Computed values

rhombohedral InGa$_5$P$_6$ (R3), Cd incorporated on the In sublattice, 1 out of 4 by DFT-LDA => calculated widest gap near the Fermi level 1.063 eV, calculated gap between filled and empty levels 0.000 eV
monoclinic Sr$_2$Bi$_2$O$_2$S$_3$ (C2/m) by HSE06 hybrid DFT => calculated widest gap near the Fermi level 2.104 eV, calculated gap between filled and empty levels 2.104 eV
triclinic RbAuHgS$_2$ (P-1), Se incorporated on the S sublattice, 1 out of 12 by HISS => calculated widest gap near the Fermi level 2.804 eV, calculated gap between filled and empty levels 2.804 eV
monoclinic Hf$_2$TiGeO$_8$ (P2/m), neutral Ti-on-Hf antisite defect, calculated in a cell of 24 atoms by mBJ => calculated widest gap near the Fermi level 3.111 eV, calculated gap between filled and empty levels 3.111 eV
In2Al5As6Sb (Cm), Zn substituting for Al (site 1 of 5), 1 in 10 by r²SCAN-L => calculated widest gap near the Fermi level 1.136 eV, calculated gap between filled and empty levels 0.000 eV
β-Al$_2$TiO$_5$, Mn incorporated on the Ti sublattice, 1 out of 6 by OFR2 => calculated widest gap near the Fermi level 1.925 eV, calculated gap between filled and empty levels 1.925 eV
Cd4HgZn3Se8 (P3m1), neutral Zn-on-Cd antisite (site 1 of 4), 48-atom cell by r²SCAN+D4 => calculated widest gap near the Fermi level 0.699 eV, calculated gap between filled and empty levels 0.699 eV
trigonal Be$_2$Zn$_4$SSe$_5$ (P3m1) by DFT (PBEsol) => calculated widest gap near the Fermi level 1.755 eV, calculated gap between filled and empty levels 1.755 eV
cinnabar (HgS) by r²SCAN+rVV10 => calculated widest gap near the Fermi level 1.657 eV, calculated gap between filled and empty levels 1.657 eV [lab value: band gap 2.0 eV]
rhombohedral Te$_4$O$_9$ (R-3), Ag incorporated on the Te sublattice (6-fold site), 1 out of 8 by DD-RSH-CAM (remark: doubtful: a hybrid seldom loses a moment, so this one has probably kept a false state from its start) => calculated widest gap near the Fermi level 1.953 eV, calculated gap between filled and empty levels 0.000 eV, net spin moment of the cell 0.000 μB, largest spin moment on one atom 0.000 μB
cubic ZnO$_2$, Se incorporated on the O sublattice, 1 out of 32 by optB86b-vdW => calculated widest gap near the Fermi level 1.965 eV, calculated gap between filled and empty levels 1.965 eV [lab value: ZnO2 (Pa-3): band gap 4.5 eV (nanostructure, optical measurement)]
NiAs-type MgTe, Fe incorporated on the Mg sublattice, 1 out of 36 by HSE06 hybrid DFT (remark: doubtful: the step to a band edge, which was taken from another method's bands, may not hold here) => calculated widest gap near the Fermi level 1.216 eV, calculated gap between filled and empty levels 1.216 eV [lab value: undoped MgTe (phase not stated): band gap 3.49 eV]
cubic NaSrAs (F-43m), neutral interstitial Li atom, calculated in a cell of 24 atoms by DFT (PBEsol) => calculated widest gap near the Fermi level 1.102 eV, calculated gap between filled and empty levels 0.000 eV
monoclinic Sc$_3$NO$_3$ (P2$_1$/m) by DFT (PBEsol) => calculated widest gap near the Fermi level 1.092 eV, calculated gap between filled and empty levels 1.092 eV
TiSn3S7Se (R3m) by HSE06 hybrid DFT => calculated widest gap near the Fermi level 1.217 eV, calculated gap between filled and empty levels 1.217 eV
trigonal Mg$_3$ZnSi$_2$O$_8$ (P-3m1), Ga incorporated on the Si sublattice, 1 out of 6 by r2SCAN meta-GGA => calculated widest gap near the Fermi level 4.585 eV, calculated gap between filled and empty levels 0.000 eV
triclinic H$_4$Mn$_2$P$_2$SO$_9$ (P1), dopants on mutually distant sites by r²SCANh (remark: not the ground state; doubtful) => calculated widest gap near the Fermi level 1.536 eV
monoclinic Ba$_4$As$_2$ClI (P2/m), Se incorporated on the Cl sublattice, 1 out of 4 by r2SCAN meta-GGA => calculated widest gap near the Fermi level 1.156 eV, calculated gap between filled and empty levels 0.143 eV
trigonal HfSn$_3$S$_3$Se$_5$ (P3m1), Bi incorporated on the Sn sublattice (site 1 of 3), 1 out of 9 by r²SCAN+D3(BJ) (remark: doubtful) => calculated widest gap near the Fermi level 0.603 eV
Sc2In3GaN6 (Cm), O substituting for N (site 6 of 6), 1 in 24 by DFT-LDA => calculated widest gap near the Fermi level 1.020 eV, calculated gap between filled and empty levels 0.000 eV
orthorhombic In$_6$P$_2$As$_3$Sb (Pmm2) by HSE06 hybrid DFT => calculated widest gap near the Fermi level 0.248 eV, calculated gap between filled and empty levels 0.248 eV
Ba2LaCu5S6 (C2/m), Sb substituting for S (3-fold site), 1 in 12 by r²SCAN+D3(BJ) => calculated widest gap near the Fermi level 0.679 eV, calculated gap between filled and empty levels 0.000 eV
NaHF2 (Pnnm), Hg substituting for Na, 1 in 8 by PBE0 => calculated widest gap near the Fermi level 3.840 eV, calculated gap between filled and empty levels 2.213 eV, net spin moment of the cell 1 μB, largest spin moment on one atom 0.526 μB
trigonal Zn$_3$In$_2$Se$_6$ (P3m1), neutral interstitial Cu atom, calculated in a cell of 33 atoms by r²SCAN+D3(BJ) (remark: doubtful: the moment doesn't fit the electron count, so bands are partly filled on this k-mesh) => calculated widest gap near the Fermi level 0.239 eV, calculated gap between filled and empty levels 0.000 eV
trigonal Th$_2$NAsO (P3m1), P incorporated on the N sublattice, 1 out of 6 by DD-RSH-CAM => calculated widest gap near the Fermi level 1.701 eV, calculated gap between filled and empty levels 1.701 eV
alpha-SnS, Be incorporated on the Sn sublattice, 1 out of 16 by HSE06 hybrid DFT => calculated widest gap near the Fermi level 1.424 eV, calculated gap between filled and empty levels 1.424 eV [lab value: undoped SnS (orthorhombic (GeS-type, Pnma)): band gap 1.16 eV (single crystal, 20 K, x-polarised optical absorption)]
trigonal ScIn$_2$AlN$_4$ (P3m1), neutral interstitial In, calculated in a cell of 32 atoms by HSE06 hybrid DFT => calculated widest gap near the Fermi level 0.775 eV, calculated gap between filled and empty levels 0.000 eV
Ag2GaAlO4 (I-4) by HSE06 hybrid DFT => calculated widest gap near the Fermi level 2.003 eV, calculated gap between filled and empty levels 2.003 eV
monoclinic SnSi$_2$Ge$_3$ (Cc), Bi incorporated on the Sn sublattice, 1 out of 6 by r2SCAN meta-GGA => calculated widest gap near the Fermi level 0.282 eV, calculated gap between filled and empty levels 0.000 eV
monoclinic NaSO$_2$Br (P2$_1$/m), neutral vacant Na site, calculated in a cell of 30 atoms by HSE06 hybrid DFT => calculated widest gap near the Fermi level 2.600 eV, calculated gap between filled and empty levels 0.000 eV
tetragonal Li$_2$InAlSe$_4$ (I-42m), Ti incorporated on the In sublattice, 1 out of 4 by HSE06 hybrid DFT (remark: doubtful) => calculated widest gap near the Fermi level 2.139 eV
cubic Cu$_2$O (Pn-3m) by M05 => calculated widest gap near the Fermi level 2.920 eV, calculated gap between filled and empty levels 2.920 eV [lab value: band gap 2.2 eV (direct)]